Relaxed structures from a DFT study of P on O's site in YOF (R-3m)

They can include metastable forms and reference structures, such as a clean host or a free molecule. Learned potentials proposed many of the starting structures, and made any amorphous part.

A periodic cell (F22O21PY22, charge +7), relaxed in r2SCAN with forces of up to 0.25 eV/Å left:
66
Lattice="7.5924 -6.5752 0 -7.5924 -2.1917 6.2998 -1.8981 -7.6711 -6.2998" pbc="T T T"
F 1.989 -11.984 -5.551
F -0.155 -8.621 -5.602
Y 3.571 -13.399 -4.87
O 5.365 -11.896 -4.721
Y 1.678 -9.687 -4.66
O -0.044 -10.92 -4.113
F -2.106 -7.847 -4.031
O 1.905 -14.235 -3.909
O 1.742 -7.552 -3.854
P -2.152 -5.358 -3.19
O -3.446 -6.074 -2.714
O -0.925 -6.131 -2.664
O 5.43 -10.492 -2.644
O -0.008 -13.083 -2.385
O 2.046 -9.956 -2.435
O -1.907 -9.885 -2.272
O -5.775 -9.833 -2.197
Y 0.017 -10.947 -1.864
Y -3.856 -10.971 -1.71
Y 2.152 -7.761 -1.672
Y -5.893 -7.713 -1.682
Y 0.187 -4.261 -1.684
Y -1.949 -7.876 -1.504
Y 3.595 -10.896 -1.276
F 0.102 -8.443 -1
F -0.173 -2.241 -0.852
F 3.995 -8.806 -0.803
F -3.875 -8.63 -0.774
F 1.725 -5.628 -0.844
F 1.938 -12.175 -0.678
F -1.874 -12.103 -0.719
F -0.186 -15.112 -0.624
F -5.732 -11.988 -0.625
F -2.203 -5.639 -0.517
F 0.102 -10.712 0.466
F 5.659 -7.734 0.634
F -0.061 -4.378 0.593
F -1.868 -7.886 0.716
F -5.662 -7.721 0.689
F 2.034 -7.715 0.666
F -3.799 -11.088 0.905
F -3.844 -4.282 0.867
Y -1.614 -11.773 1.424
Y -7.474 -8.632 1.552
Y 1.879 -5.464 1.684
Y -0.089 -2.34 1.705
Y -3.782 -8.742 1.802
Y 0.088 -8.696 1.752
Y -1.915 -5.474 1.76
Y -5.609 -5.442 1.795
Y 3.758 -8.78 1.878
O 0.009 -6.517 2.212
O -3.778 -6.596 2.296
O -7.502 -6.42 2.253
O -1.813 -9.899 2.386
O 1.874 -9.862 2.354
O -1.933 -3.282 2.355
O -3.724 -8.719 4.042
O 0.039 -8.663 3.991
O -1.926 -5.44 4.015
O -5.635 -5.449 4.072
Y -0.016 -6.479 4.417
Y -1.815 -9.664 4.554
Y -3.754 -6.511 4.558
Y -5.737 -3.256 4.581
F -1.784 -7.591 5.591

A periodic cell (F22O21PY22, charge +6, atomic moments summing to 0.5 μB), relaxed in r2SCAN with forces of up to 0.17 eV/Å left:
66
Lattice="7.5924 -6.5752 0 -7.5924 -2.1917 6.2998 -1.8981 -7.6711 -6.2998" pbc="T T T"
F -0.131 -8.629 -5.617
Y 3.508 -13.233 -4.835
O 5.502 -12.006 -4.695
Y -1.956 -9.985 -4.595
Y 1.762 -9.74 -4.591
O -0.013 -10.928 -4.094
F -2.094 -7.866 -4.022
O 1.904 -14.21 -3.867
O 1.796 -7.578 -3.845
P -2.067 -5.439 -3.165
O -3.337 -6.169 -2.659
O 5.516 -10.571 -2.613
O -0.823 -6.186 -2.631
O -0.042 -13.098 -2.382
O -1.896 -9.902 -2.253
O 1.931 -9.896 -2.307
O -5.774 -9.85 -2.198
Y -0.006 -10.971 -1.83
Y -3.855 -10.953 -1.703
Y -5.9 -7.718 -1.681
Y 0.181 -4.233 -1.698
Y 2.135 -7.742 -1.65
Y -1.93 -7.882 -1.489
Y 3.58 -10.9 -1.391
F 4.028 -8.813 -0.885
F -3.891 -8.55 -0.859
F 0.098 -8.427 -0.866
F 1.6 -5.678 -0.902
F -0.186 -2.218 -0.821
F -1.895 -12.151 -0.685
F 1.941 -12.186 -0.701
F -0.183 -15.12 -0.626
F -5.698 -12.03 -0.585
F -2.165 -5.649 -0.503
F 0.043 -10.759 0.503
F 3.634 -4.574 0.514
F -0.038 -4.357 0.604
F -3.769 -10.834 0.722
F -1.906 -7.937 0.733
F -5.647 -7.736 0.687
F 2.073 -7.686 0.681
F 5.612 -7.637 0.653
F -3.86 -4.238 0.781
Y -1.714 -11.822 1.472
Y -7.436 -8.669 1.554
Y 0.065 -8.729 1.749
Y 1.849 -5.477 1.686
Y -1.923 -5.439 1.736
Y -3.782 -8.73 1.821
Y -5.627 -5.409 1.762
Y 3.783 -8.748 1.864
O -0.029 -6.543 2.193
O -7.481 -6.422 2.246
O 1.884 -9.838 2.341
O -3.788 -6.554 2.259
O -1.922 -3.254 2.328
O -1.831 -9.94 2.446
O 0.042 -8.664 3.993
O -1.923 -5.412 3.986
O -3.728 -8.672 4.056
O -5.637 -5.415 4.06
Y -0.03 -6.483 4.407
Y -3.759 -6.475 4.525
Y -1.825 -9.618 4.607
Y -5.733 -3.248 4.589
F -1.753 -7.526 5.612

A periodic cell (F22O21PY22, charge +7), relaxed in r2SCAN with forces of up to 0.27 eV/Å left:
66
Lattice="7.5924 -6.5752 0 -7.5924 -2.1917 6.2998 -1.8981 -7.6711 -6.2998" pbc="T T T"
F 0.086 -8.804 -5.633
Y -1.579 -9.912 -4.859
Y 3.627 -13.062 -4.78
Y 1.916 -9.888 -4.4
F -1.729 -7.704 -4.142
O 1.888 -7.671 -4.033
O -0.024 -10.959 -3.853
O 3.792 -11.202 -3.76
P -3.801 -9.07 -3.215
O -5.048 -9.808 -2.686
O -2.541 -9.812 -2.713
O -3.754 -7.619 -2.692
O 5.732 -9.849 -2.282
O -0.065 -6.619 -2.308
O -0.049 -13.195 -2.213
O 1.939 -9.792 -2.176
Y 1.894 -7.578 -1.792
Y -0.026 -4.423 -1.755
Y -5.877 -7.648 -1.67
Y 0.216 -11.092 -1.604
Y 3.869 -10.727 -1.605
Y -1.757 -7.655 -1.542
Y -3.78 -11.226 -1.253
F 2.211 -12.173 -0.883
F -5.779 -11.9 -0.806
F -0.325 -9.062 -0.805
F -7.446 -8.949 -0.821
F -2.146 -5.616 -0.789
F -1.799 -11.91 -0.655
F 3.88 -8.604 -0.698
F -0.084 -2.136 -0.709
F 1.803 -5.426 -0.599
F -3.751 -8.999 -0.534
F 1.615 -7.763 0.504
F -1.917 -14.3 0.642
F -5.707 -7.633 0.618
F 3.802 -4.222 0.645
F 0.194 -11.043 0.699
F -1.882 -7.68 0.699
F -0.29 -4.289 0.797
F -3.814 -11.26 0.915
F -3.557 -4.178 0.857
Y 3.399 -8.633 1.446
O -1.889 -1.474 1.558
Y -3.82 -8.784 1.75
Y -0.071 -8.839 1.736
Y -7.472 -8.71 1.659
Y -1.943 -5.667 1.728
Y 1.758 -5.462 1.743
Y -1.844 -12.152 1.797
Y -5.673 -5.502 1.797
O -1.93 -9.928 2.228
O 3.59 -6.534 2.208
O -7.555 -6.624 2.309
O -3.816 -6.594 2.285
O -0.032 -6.618 2.293
O 1.909 -9.829 2.377
O -0.046 -8.781 3.978
O -3.835 -8.723 3.989
O -5.754 -5.515 4.023
O -1.9 -5.421 3.973
Y -1.929 -9.833 4.426
Y -0.035 -6.64 4.542
Y -3.866 -6.579 4.56
Y -5.852 -3.389 4.561
F -1.95 -7.785 5.619

A periodic cell (F22O21PY22, charge +5), relaxed in r2SCAN with forces of up to 0.34 eV/Å left:
66
Lattice="7.5924 -6.5752 0 -7.5924 -2.1917 6.2998 -1.8981 -7.6711 -6.2998" pbc="T T T"
F 0.179 -8.697 -5.708
F -1.861 -7.553 -4.784
Y 3.67 -13.157 -4.706
Y 1.961 -9.983 -4.382
O 0.042 -11.008 -4.023
O 1.887 -7.733 -3.972
O 3.74 -11.261 -3.679
P -3.34 -9.336 -2.999
O -1.729 -9.393 -2.826
O -3.61 -7.785 -2.649
O -0.096 -6.617 -2.352
O 5.696 -9.839 -2.335
O -0.049 -13.106 -2.24
O 1.88 -9.838 -2.139
Y -0.04 -10.958 -1.753
Y -0.04 -4.396 -1.83
Y -5.881 -7.724 -1.743
Y 1.862 -7.63 -1.737
Y 3.828 -10.717 -1.556
Y -1.739 -7.589 -1.389
Y -4.15 -11.171 -1.258
F -2.003 -11.7 -0.869
F 2.388 -12.291 -0.792
F -0.082 -2.131 -0.833
F -7.707 -8.711 -0.693
F -2.098 -5.513 -0.738
F 1.754 -5.431 -0.659
F -0.127 -8.869 -0.646
F 3.923 -8.616 -0.577
F -3.449 -9.109 -0.459
F -2.188 -13.978 0.533
F 0.082 -11.168 0.544
F -5.64 -7.807 0.589
F 1.778 -7.675 0.629
F 3.819 -4.407 0.669
F -0.259 -4.276 0.74
F -1.887 -7.607 0.809
F -3.847 -11.265 0.935
F -3.571 -4.195 0.921
Y 0.424 -2.205 1.278
Y -7.449 -8.756 1.645
Y -1.853 -12.101 1.735
Y -0.048 -8.771 1.736
Y 3.508 -8.675 1.703
Y -5.696 -5.521 1.691
Y 1.818 -5.491 1.715
Y -3.831 -8.81 1.775
Y -1.957 -5.593 1.782
O -1.752 -1.765 1.751
O -1.901 -9.897 2.221
O 1.789 -9.907 2.226
O -7.581 -6.645 2.235
O -3.842 -6.623 2.274
O -0.037 -6.544 2.295
O 3.66 -6.538 2.266
O -5.769 -5.507 3.944
O -3.858 -8.781 4.007
O -0.042 -8.713 3.955
O -2.013 -5.404 3.982
O -3.919 -2.253 4.003
Y -1.917 -9.828 4.42
Y -5.8 -3.308 4.465
Y -3.915 -6.618 4.552
Y -0.057 -6.549 4.558
F -1.958 -7.871 5.649
F -4.028 -4.544 5.69

A periodic cell (F22O21PY22, charge +6, atomic moments summing to 0.5 μB), relaxed in r2SCAN with forces of up to 0.15 eV/Å left:
66
Lattice="7.5924 -6.5752 0 -7.5924 -2.1917 6.2998 -1.8981 -7.6711 -6.2998" pbc="T T T"
F 0.026 -8.89 -5.608
Y 3.622 -13.048 -4.777
Y 1.898 -9.872 -4.446
F -1.736 -7.668 -4.176
O 1.894 -7.666 -4.056
O -0.031 -10.987 -3.851
O 3.78 -11.16 -3.8
P -3.772 -8.952 -3.163
O -5.025 -9.679 -2.626
O -2.484 -9.625 -2.635
O -3.753 -7.491 -2.644
O 5.722 -9.856 -2.318
O -0.049 -6.627 -2.311
O -0.065 -13.206 -2.195
O 1.936 -9.789 -2.209
Y 1.898 -7.599 -1.791
Y -0.044 -4.443 -1.772
Y -5.891 -7.644 -1.657
Y 0.208 -11.085 -1.623
Y 3.854 -10.741 -1.637
Y -1.748 -7.63 -1.488
Y -3.762 -11.253 -1.402
F 2.178 -12.166 -0.93
F -5.781 -11.857 -0.871
F -7.455 -8.973 -0.787
F -0.271 -9.029 -0.785
F -2.131 -5.573 -0.803
F -1.787 -11.855 -0.686
F 3.908 -8.631 -0.672
F -0.152 -2.14 -0.673
F 1.859 -5.499 -0.627
F -3.73 -8.978 -0.516
F 1.678 -7.804 0.533
F -1.935 -14.271 0.619
F -5.705 -7.616 0.623
F -0.147 -4.414 0.628
F 3.794 -4.21 0.625
F 0.222 -11.023 0.694
F -1.858 -7.641 0.724
F -3.829 -11.277 0.817
F -3.739 -4.27 0.761
Y 3.475 -8.687 1.498
Y 0.21 -2.363 1.493
O -1.877 -1.333 1.605
Y -3.806 -8.765 1.73
Y -0.051 -8.826 1.741
Y -7.483 -8.728 1.66
Y 1.765 -5.488 1.74
Y -1.865 -12.14 1.756
Y -1.926 -5.576 1.819
Y -5.668 -5.494 1.809
O -1.923 -9.926 2.198
O 3.591 -6.525 2.213
O -7.573 -6.63 2.279
O -3.812 -6.575 2.308
O -0.028 -6.614 2.315
O 1.935 -9.825 2.433
O -3.832 -8.76 3.967
O -0.054 -8.806 3.978
O -5.781 -5.536 4.043
O -1.915 -5.589 4.109
Y -1.939 -9.856 4.406
Y -0.03 -6.681 4.563
Y -3.881 -6.626 4.573
Y -5.888 -3.423 4.613
F -1.963 -7.893 5.66

A periodic cell (F22O21PY22, charge +1), relaxed in r2SCAN with forces of up to 0.27 eV/Å left:
66
Lattice="7.5924 -6.5752 0 -7.5924 -2.1917 6.2998 -1.8981 -7.6711 -6.2998" pbc="T T T"
F 0.16 -8.91 -5.764
Y 1.843 -9.816 -4.568
Y 3.608 -12.969 -4.516
O -0.069 -11.064 -3.986
O 3.756 -10.859 -3.979
P -1.936 -7.944 -3.969
O 1.918 -7.627 -4
O -1.902 -9.267 -2.763
O 5.701 -9.859 -2.316
O -5.678 -9.835 -2.296
O 1.827 -9.823 -2.333
O 0.013 -13.175 -2.233
O -3.875 -6.469 -2.195
O 0.031 -6.505 -2.223
Y 0.052 -10.947 -1.752
Y 0.037 -4.359 -1.802
Y -3.867 -10.966 -1.718
Y 3.762 -10.873 -1.71
Y -5.682 -7.662 -1.722
Y 5.684 -7.675 -1.729
Y 1.881 -7.645 -1.715
Y -1.91 -7.415 -1.457
F -5.608 -12.063 -0.779
F -1.9 -11.735 -0.844
F 0.069 -2.272 -0.771
F 1.847 -11.951 -0.674
F -3.66 -8.813 -0.686
F -0.125 -8.793 -0.676
F 3.647 -8.792 -0.726
F 1.977 -5.488 -0.671
F -7.564 -8.771 -0.626
F -1.958 -5.356 -0.615
F 5.609 -8.123 0.488
F -5.582 -7.633 0.627
F 0.011 -4.645 0.586
F -1.923 -14.204 0.711
F -3.826 -10.963 0.693
F -0.003 -10.952 0.703
F 1.852 -7.694 0.688
F -3.791 -4.37 0.734
F 3.734 -4.294 0.698
F -1.883 -7.634 0.794
Y -0.036 -2.598 1.441
Y -1.9 -12.024 1.745
Y 3.823 -8.785 1.731
Y -7.423 -8.662 1.722
Y -5.652 -5.438 1.728
Y -3.77 -8.785 1.765
Y 0.023 -8.801 1.769
Y -1.91 -5.555 1.849
Y 1.883 -5.569 1.763
O -1.889 -9.862 2.283
O 1.917 -9.85 2.298
O -3.794 -6.594 2.327
O 3.792 -6.583 2.27
O -7.55 -6.532 2.257
O 0.013 -6.618 2.366
O -1.86 -3.41 2.374
O -3.783 -8.788 4.012
O -5.654 -5.481 3.993
O 0.005 -8.789 4.05
O -1.862 -5.549 4.099
Y -3.797 -6.606 4.595
Y 0.019 -6.629 4.617
Y -5.666 -3.293 4.564
F -1.937 -7.766 5.742

A periodic cell (F44O43PY44, charge +7), relaxed in r2SCAN:
132
Lattice="-1.8981 -1.0959 12.5995 -11.3886 2.1917 -6.2998 3.7962 -10.9587 -6.2998" pbc="T T T"
F -7.316 -8.826 -10.355
O -5.662 -7.708 -8.56
O -7.606 -4.328 -8.515
Y -3.701 -8.777 -8.054
Y -5.712 -5.493 -8.013
Y -7.382 -8.721 -7.802
F -7.89 -6.693 -7.238
F -1.836 -9.835 -6.973
F -3.765 -6.601 -6.992
F 1.87 -10.103 -6.885
F -9.652 -3.17 -6.848
F -3.93 -8.856 -5.714
F 0.034 -8.669 -5.665
F -5.82 -5.584 -5.689
F -1.88 -5.389 -5.681
F -9.382 1.11 -5.652
F -7.469 -8.684 -5.601
F -9.436 -5.448 -5.581
F -7.633 -2.21 -5.553
Y -11.003 -0.048 -4.851
Y 1.741 -9.711 -4.743
Y -2.032 -9.797 -4.602
Y -3.847 -6.573 -4.605
Y -0.051 -6.532 -4.558
Y -7.482 -0.017 -4.557
Y -5.687 -9.876 -4.511
Y -7.558 -6.572 -4.458
Y -9.433 -3.361 -4.452
Y -5.711 -3.298 -4.522
O -1.946 -7.645 -4.062
O -5.668 -7.682 -3.963
O -3.846 -4.423 -4.027
O -5.662 -1.105 -4.021
O -7.562 -4.399 -3.919
O -9.453 -1.099 -3.883
O 1.856 -7.783 -3.834
O 1.999 -10.854 -2.664
O -3.771 0.014 -2.357
O -5.699 -9.856 -2.271
O -3.802 -6.554 -2.297
O -0.061 -6.516 -2.273
O -1.952 -3.276 -2.317
O -7.522 -0.014 -2.266
O -1.973 -9.803 -2.239
O -7.538 -6.58 -2.212
O -9.443 -3.367 -2.216
O -5.65 -3.269 -2.246
Y -1.891 -1.087 -1.88
Y -1.958 -7.609 -1.771
Y -3.797 -4.4 -1.764
Y -0.085 -4.35 -1.757
Y -5.634 -1.077 -1.78
Y -0.22 -10.839 -1.708
Y -9.421 -7.691 -1.686
Y -5.651 -7.674 -1.707
Y 1.862 -7.376 -1.611
Y -7.52 -4.425 -1.637
Y -9.238 -1.258 -1.622
F 0.316 -8.883 -0.921
F -9.683 0.842 -0.828
F -11.284 -2.09 -0.699
F -3.708 -2.069 -0.651
F -0.101 -2.136 -0.674
F -7.581 -8.76 -0.621
F -3.812 -8.743 -0.65
F -9.46 -5.536 -0.586
F -1.941 -5.467 -0.639
F -7.539 -2.264 -0.646
F -5.552 -5.377 -0.542
F 0.029 -10.947 0.599
F -1.736 -7.753 0.595
F -5.851 -1.05 0.624
F -5.673 -7.616 0.713
F -9.443 -1.14 0.738
F -9.55 -7.77 0.788
F -7.565 -4.379 0.803
F -0.256 -4.257 0.935
F -3.481 -4.162 1.024
Y -4.152 -2.067 1.491
O -1.837 -1.425 1.583
Y -3.739 -8.815 1.694
Y -7.41 -8.672 1.697
Y -1.865 -5.733 1.683
Y 0.081 -8.832 1.782
Y -9.49 -5.478 1.797
Y -5.673 -5.473 1.79
Y -11.373 -2.217 1.84
Y -7.679 -2.204 1.821
O -5.628 -9.879 2.262
O -1.844 -9.861 2.269
O 1.959 -9.88 2.326
O 0.041 -6.655 2.344
O -7.586 -6.572 2.326
O -3.767 -6.63 2.265
O -11.371 0.002 2.286
O -7.606 -0.008 2.345
O -3.965 0.074 2.26
O -9.526 -3.311 2.368
O -5.685 -3.218 2.433
P -1.844 -1.346 3.111
O -0.587 -2.113 3.605
O -3.085 -2.086 3.653
O -1.871 -5.379 3.936
O -3.763 -8.779 3.981
O -5.711 -5.524 4.037
O 0.052 -8.844 4.071
O -11.44 -2.163 4.076
O -7.662 -2.206 4.085
Y -1.894 -9.87 4.525
Y -3.804 -6.635 4.548
Y -11.366 0.037 4.535
Y 0.061 -6.668 4.606
Y -7.658 0.009 4.589
Y -5.92 -3.419 4.673
Y -9.542 -3.239 4.651
Y -1.856 -3.55 5.012
F -5.465 -1.289 5.403
F -3.861 -4.194 5.545
F -1.888 -7.599 5.555
F -7.638 -4.434 5.667
F -9.49 -1.089 5.658
F -1.677 -1.278 5.77
F -7.465 -0.065 6.924
F -0.009 -6.6 7.034
F -5.736 -3.303 7
F -1.893 -3.415 7.148
Y -5.66 -1.104 8.013
Y -3.86 -4.417 8.057
Y -1.858 -1.082 8.07
O -3.766 -2.185 8.532
O -1.925 -5.491 8.631
O -1.878 -1.092 10.322

A periodic cell (F44O43PY44, charge +6, atomic moments summing to 0.5 μB), relaxed in r2SCAN:
132
Lattice="-1.8981 -1.0959 12.5995 -11.3886 2.1917 -6.2998 3.7962 -10.9587 -6.2998" pbc="T T T"
F -7.339 -8.764 -10.379
O -5.653 -7.699 -8.568
O -7.582 -4.338 -8.557
Y -3.708 -8.776 -8.064
Y -5.704 -5.488 -8.034
Y -7.372 -8.699 -7.787
F -7.858 -6.662 -7.203
F -1.847 -9.838 -6.98
F -3.765 -6.603 -6.99
F 1.859 -10.079 -6.922
F -9.534 -3.216 -6.945
F -3.923 -8.839 -5.711
F 0.014 -8.695 -5.661
F -5.81 -5.577 -5.698
F -1.883 -5.369 -5.697
F -7.454 -8.676 -5.589
F -9.454 -5.436 -5.588
F -7.644 -2.187 -5.556
F -9.459 1.049 -5.634
Y 1.749 -9.698 -4.768
Y -2.024 -9.789 -4.602
Y -3.846 -6.562 -4.605
Y -0.049 -6.527 -4.572
Y -7.521 -0.01 -4.562
Y -5.689 -9.871 -4.515
Y -7.565 -6.563 -4.482
Y -9.445 -3.347 -4.475
Y -5.707 -3.289 -4.527
O -1.942 -7.627 -4.067
O -5.667 -7.672 -3.969
O -3.842 -4.41 -4.04
O -5.676 -1.097 -4.029
O 1.86 -7.751 -3.871
O -7.553 -4.392 -3.938
O -9.488 -1.099 -3.862
O 1.987 -10.716 -2.626
O -3.779 0.019 -2.376
O -5.712 -9.855 -2.281
O -3.799 -6.543 -2.299
O -0.053 -6.512 -2.279
O -1.948 -3.276 -2.343
O -7.525 -0.01 -2.275
O -1.996 -9.775 -2.24
O -7.563 -6.588 -2.246
O -9.437 -3.371 -2.228
O -5.644 -3.258 -2.245
Y -1.892 -1.083 -1.903
Y -1.954 -7.586 -1.76
Y -3.797 -4.393 -1.752
Y -0.073 -4.35 -1.764
Y -5.635 -1.071 -1.781
Y -0.24 -10.81 -1.702
Y -9.431 -7.692 -1.714
Y -5.661 -7.661 -1.72
Y -7.524 -4.426 -1.661
Y 1.879 -7.395 -1.648
Y -9.245 -1.256 -1.628
F 0.293 -8.85 -0.906
F -11.277 -2.048 -0.752
F -9.66 0.86 -0.819
F -3.83 -8.738 -0.661
F -7.537 -2.253 -0.656
F -0.161 -2.126 -0.66
F -7.578 -8.767 -0.628
F -9.443 -5.526 -0.604
F -5.632 -5.444 -0.621
F -1.939 -5.437 -0.636
F -3.664 -2.025 -0.643
F -0.005 -10.924 0.599
F -1.751 -7.725 0.589
F -5.807 -1.083 0.631
F -9.561 -7.739 0.739
F -5.662 -7.617 0.712
F 0.006 -4.392 0.697
F -9.442 -1.134 0.733
F -7.543 -4.358 0.794
F -3.732 -4.243 0.785
Y 0.262 -2.343 1.485
Y -4.082 -2.101 1.514
O -1.839 -1.26 1.62
Y -3.734 -8.778 1.683
Y -7.421 -8.686 1.684
Y -1.85 -5.599 1.734
Y 0.06 -8.799 1.765
Y -9.477 -5.471 1.774
Y -5.657 -5.465 1.761
Y -11.385 -2.199 1.808
Y -7.658 -2.194 1.813
O -5.633 -9.874 2.247
O 1.94 -9.874 2.295
O -1.856 -9.847 2.261
O -7.583 -6.577 2.298
O -3.746 -6.584 2.264
O 0.025 -6.618 2.342
O -9.526 -3.297 2.345
O -11.38 0.006 2.274
O -7.605 -0.004 2.334
O -3.982 0.096 2.271
O -5.657 -3.206 2.45
P -1.84 -1.217 3.154
O -3.084 -1.947 3.707
O -0.56 -1.928 3.665
O -3.773 -8.779 3.965
O -5.718 -5.523 4.021
O 0.048 -8.837 4.052
O -1.878 -5.524 4.05
O -7.664 -2.198 4.071
O -11.448 -2.15 4.057
Y -1.898 -9.865 4.515
Y -11.381 0.037 4.543
Y 0.056 -6.675 4.607
Y -3.806 -6.646 4.552
Y -9.547 -3.241 4.624
Y -7.668 0.019 4.583
Y -5.918 -3.413 4.667
Y -1.844 -3.565 4.861
F -5.498 -1.265 5.404
F -3.859 -4.153 5.478
F -1.893 -7.681 5.596
F -9.501 -1.076 5.648
F -7.645 -4.425 5.663
F -1.679 -1.217 5.786
F -7.479 -0.051 6.917
F -0.004 -6.573 7.002
F -5.732 -3.295 6.99
F -1.891 -3.424 7.053
Y -3.844 -4.405 8.03
Y -5.676 -1.091 7.999
Y -1.864 -1.082 8.041
O -3.768 -2.179 8.506
O -1.918 -5.484 8.605
O -1.881 -1.09 10.308

A periodic cell (F44O43PY44, charge +5), relaxed in r2SCAN:
132
Lattice="-1.8981 -1.0959 12.5995 -11.3886 2.1917 -6.2998 3.7962 -10.9587 -6.2998" pbc="T T T"
F -7.483 -8.705 -11.024
O -5.724 -7.692 -8.638
O -7.593 -4.32 -8.559
Y -3.729 -8.774 -8.053
Y -5.687 -5.442 -8.046
Y -7.339 -8.674 -7.647
F -7.815 -6.617 -7.134
F -1.859 -9.85 -6.958
F -3.806 -6.592 -7.033
F 1.882 -10.117 -6.868
F -9.598 -3.183 -6.889
F 0.079 -8.691 -5.665
F -5.786 -5.562 -5.677
F -3.837 -8.774 -5.649
F -1.894 -5.531 -5.597
F -9.458 -5.443 -5.574
F -7.555 -2.232 -5.614
F -7.474 -8.655 -5.477
Y -10.901 -0.039 -4.969
Y 1.824 -9.814 -4.687
Y -1.958 -9.834 -4.589
Y -3.802 -6.587 -4.58
Y -7.445 -0.015 -4.564
Y -5.648 -9.865 -4.504
Y -0.022 -6.585 -4.549
Y -9.429 -3.344 -4.493
Y -5.683 -3.285 -4.541
Y -7.546 -6.54 -4.44
O -1.896 -7.692 -4.022
O -3.843 -4.424 -3.995
O -9.353 -1.143 -4.016
O -5.642 -1.113 -3.992
O -5.654 -7.658 -3.95
O -7.558 -4.367 -3.929
O 1.883 -7.832 -3.816
O -11.187 0.461 -2.776
O 2.171 -10.999 -2.65
O -1.911 -9.87 -2.265
O -5.673 -9.844 -2.266
O -3.761 -6.57 -2.282
O -0.031 -6.545 -2.256
O -9.49 -3.272 -2.251
O -1.939 -3.296 -2.288
O -7.542 0.007 -2.284
O -3.78 0.013 -2.322
O -7.542 -6.543 -2.209
O -5.637 -3.256 -2.223
Y -1.917 -7.674 -1.768
Y -0.052 -4.372 -1.772
Y -1.903 -1.093 -1.849
Y -9.436 -7.654 -1.685
Y -5.641 -7.657 -1.707
Y -7.554 -4.359 -1.658
Y -3.788 -4.401 -1.724
Y -9.372 -1.136 -1.723
Y -5.645 -1.078 -1.724
Y 1.889 -7.412 -1.619
F 0.415 -8.993 -0.962
F -0.058 -2.141 -0.767
F -3.769 -8.756 -0.659
F -7.587 -8.74 -0.657
F -9.497 -5.423 -0.689
F -7.599 -2.177 -0.697
F -9.495 1.005 -0.668
F -1.917 -5.487 -0.648
F -5.566 -5.408 -0.586
F -3.644 -2.058 -0.548
F 0.102 -11.013 0.602
F -1.702 -7.765 0.588
F -9.585 -7.552 0.674
F -5.669 -7.649 0.686
F -7.617 -4.396 0.703
F -9.495 -1.127 0.684
F -5.762 -1.101 0.675
F -0.181 -4.285 0.869
F -3.518 -4.227 0.989
Y -3.743 -8.831 1.707
Y -7.437 -8.669 1.669
Y -1.869 -5.715 1.671
Y -5.679 -5.479 1.746
Y -7.667 -2.201 1.739
Y -4.05 -2.129 1.706
Y 0.08 -8.829 1.78
Y -9.498 -5.471 1.757
Y -11.386 -2.201 1.783
O -1.698 -1.753 1.774
O -3.757 -6.664 2.246
O -3.859 0.06 2.248
O -5.653 -9.85 2.288
O -1.829 -9.876 2.267
O 1.955 -9.856 2.331
O -7.59 -6.561 2.287
O 0.031 -6.639 2.338
O -9.528 -3.293 2.312
O -5.78 -3.309 2.283
O -11.36 0.008 2.279
O -7.588 -0.004 2.312
P -1.403 -1.607 3.32
O -1.94 -5.344 3.898
O -3.76 -8.803 3.996
O -5.687 -5.515 3.977
O -3.883 -2.278 4.019
O -11.418 -2.166 4.037
O -7.612 -2.197 4.005
O 0.031 -8.818 4.065
Y -1.883 -9.874 4.546
Y -3.817 -6.64 4.535
Y -11.347 0.044 4.502
Y 0.019 -6.593 4.581
Y -5.797 -3.338 4.576
Y -9.488 -3.232 4.595
Y -3.959 -0.074 4.556
Y -7.607 -0.011 4.582
Y -2.164 -3.485 4.987
F -0.04 -4.188 5.518
F -1.895 -7.579 5.551
F -7.573 -4.421 5.628
F -9.441 -1.12 5.608
F -5.701 -1.119 5.603
F -3.951 -4.506 5.699
F -1.478 -1.351 5.838
F -11.152 0.023 6.887
F -0.02 -6.595 7.014
F -5.696 -3.292 7.005
F -7.546 -0.019 6.989
F -1.965 -3.408 7.162
Y -5.661 -1.113 8.016
Y -3.86 -4.449 8.089
Y -1.87 -1.084 8.099
O -1.916 -5.522 8.623
O -3.781 -2.201 8.575
O -1.878 -1.073 10.324
